## MgAg2SnSe4 (No. 111), keeping the MgAg2SnS4 lattice
DFT-PBEsol results
lowest optical-branch frequency at the BZ center (negative for an imaginary mode): -52.26 1/cm

## Ca6S5Se (No. 12), at 6 GPa
r2SCAN+D3(BJ)-ATM results
theoretical minimum vertical band gap: 3.181 eV

## HfAu2In (No. 123)
DFT (r2SCAN) results
enthalpy of formation: -0.4 eV per atom

## ordered MgS0.2Se0.8 (No. 71), uniaxially strained by +1.2% along [010]
PET-OMat-S (machine-learned potential) results
strain energy per atom: 0.911 meV atom⁻¹
σ_uniaxial (tensile > 0): 1.160 GPa

## SrRuNiO6 (No. 149)
DFT (r2SCAN) results
near-Fermi-level density of states (DOS, window half-width ≈ 0.2 eV): 0.425 states/eV per atom
DOS spin polarization near E_F: 100 %
maximum local spin moment: 1.156 Bohr magnetons

## MgZnIn (No. 189)
DFT (r2SCAN) results
ρ: 5.687 g/cc
mean distance to the closest neighbouring atom: 2.805 angstrom
a-axis lattice constant: 7.657 angstrom
c lattice constant: 3.528 angstrom
mean In-site bond distance (CN = 12): 3.086 angstrom

## Li3LuBr6 (No. 146)
SevenNet-l3i5 (machine-learned potential) results
enthalpy of formation: -1.7 eV per atom

## Ni2CuZn (No. 12), keeping the Ir2CuZn lattice
PBEsol+SOC results
near-Fermi-level density of states (DOS, window half-width ≈ 0.2 eV): 0.870 states/eV per atom
maximum local spin moment: 0.126 Bohr magnetons
maximum absolute m_orb over all atomic sites: 0.013 Bohr magnetons

## Cs2Mg2CuAgSe4 (C2/m)
DFT (r2SCAN) results
enthalpy of formation: -1.1 eV per atom

## La3Y3Li3Mg2Al (No. 44)
MACE-MPA-0 (machine-learned potential) results
volume: 28 A^3/atom

## ordered Mo0.75W0.25O3 (No. 8), biaxially strained by -2.4% in the (001) plane
vdW-DF results
strain energy per atom: 7.559 meV atom⁻¹
average of the two in-plane principal stresses (tension taken as positive): -3.581 GPa

## Zr5Zn (No. 189)
OFR2 results
enthalpy of formation: 0.0 eV per atom

## Mg3BN3 (magnesium boronitride) (No. 123), at 8 GPa
PET-MAD-S 1.6 (machine-learned potential) results
remark: without LO-TO splitting
ω_max(Γ): 1813 1/cm

## In5AlAs6 (P-4m2)
TPSSh results
theoretical minimum vertical band gap: 0.621 eV

## WCuNi2 (No. 119)
DFT (r2SCAN) results
volume: 12 A^3/atom

## Rb2SeI6 (Fm-3m)
DFT (r2SCAN) results
theoretical minimum vertical band gap: 1.260 eV

## Mg6PbO8 (No. 225)
DFT (r2SCAN) results
theoretical band gap E_g: 2.9 eV

## GaAlN2 (P-4m2), -0.8% biaxial strain in the (001) plane
r2SCANh results
theoretical minimum vertical band gap: 4.008 eV

## BaSiF6 (R-3m), +2% uniaxial strain along [0001]
MS0 results
theoretical band gap E_g: 8.5 eV

## ordered In0.75Al0.25As (No. 160), uniaxially strained by +1.6% along [11-20]
DFT-PBEsol results
theoretical band gap E_g: 0.0 eV

## 2H-NbS2 (P63/mmc), +1% uniaxial strain along [11-20]
DFT (LDA) results
remark: without LO-TO splitting
ω_max(Γ): 413 1/cm
expt.: unstrained NbS2 (3-layer polytype, R3m): highest zone-centre phonon = 450 cm⁻¹ (Raman spectroscopy)

## Ca2Mg3Pd2 (C2/m)
hybrid DFT (HSE06) results
volume: 23 A^3/atom

## chalcopyrite cadmium silicon diphosphide, uniaxially strained by +1% along [100]
N12 results
lowest optical-branch frequency at the BZ center (negative for an imaginary mode): 70.94 1/cm

## AuAl (No. 198)
DFT (LDA) results
near-Fermi-level density of states (DOS, window half-width ≈ 0.2 eV): 0.185 states/eV per atom

## B-type scandium(III) oxide
DFT-PBEsol results
theoretical band gap E_g: 3.5 eV
expt.: Sc2O3 (Ia-3): band gap = 6.0 eV (approximate)

## LaAlPAs (No. 160), keeping the TlAlPAs lattice
DFT-PBEsol results
remark: without LO-TO splitting
ω_max(Γ): 481 1/cm

## ordered Hg0.5Mg0.5Se (No. 26), (001)-plane biaxial strain: +3.6%, cell clamped out of plane
PET-OMAD-S+D3(BJ) (machine-learned potential) results
strain energy per atom: 22.82 meV atom⁻¹
average of the two in-plane principal stresses (tension taken as positive): 3.566 GPa

## Mg3Cd2HgS6 (P3m1)
DFT-PBEsol results
bulk modulus B: 59 GPa

## In3AlP2As2 (P3m1), -3% uniaxial strain along [1-100]
GFN1-xTB (tight binding) results
lowest optical-branch frequency at the BZ center (negative for an imaginary mode): 16.22 1/cm

## ordered TaAs0.25P1.75 (No. 1)
hybrid DFT (HSE06) results
theoretical band gap E_g: 0.0 eV

## BaCaTiSnO6 (F-43m)
MACE-MPA-0 (machine-learned potential) results
highest zone-center phonon frequency of the computed cell: 768.8 1/cm

## In2GaN3 (No. 164)
DFT (r2SCAN) results
a-axis lattice constant: 3.196 angstrom
c lattice constant: 7.856 angstrom
ρ: 8.158 g/cc
mean distance to the closest neighbouring atom: 2.240 angstrom
shortest In–neighbor distance in the first coordination shell: 2.297 angstrom
longest In–X distance (X = first-shell neighbor): 2.313 angstrom